DFT results

Calculations on KZnP in P63/mmc with LAK yield a V/N of 25 A^3/atom. When it is measured, the volume is 24.48 Å³/atom (diffraction). Calculations on AgHgOBr in Pmma with DFT-HSE06 yield a computed band gap E$_{g}$ of 1.7 eV. Calculations on Na2Fe5O8 in P2/m with DFT-r2SCAN yield a V/N of 11 A^3/atom. Calculations on LuB3O6 in R3 with DFT-r2SCAN yield an incompressibility of 186 GPa. With DFT-PBE, we obtain for InGaO$_{3}$ in P6$_{3}$/mmc a formation energy per atom of -1.7 eV/atom. With DFT-PBE, we obtain for Cs$_{2}$PbO$_{3}$ in Cmc2$_{1}$ a net magnetization of 0.0 μB per atom. Calculations on Y$_{3}$Pt$_{5}$Al$_{6}$ in P$\bar{3}$m1 with DFT-r2SCAN yield a formation energy per atom of -1.0 eV/atom. Calculations on ScRh2Sn2 in Pmmn with DFT-r2SCAN yield a net magnetization of 0.0 μB per atom.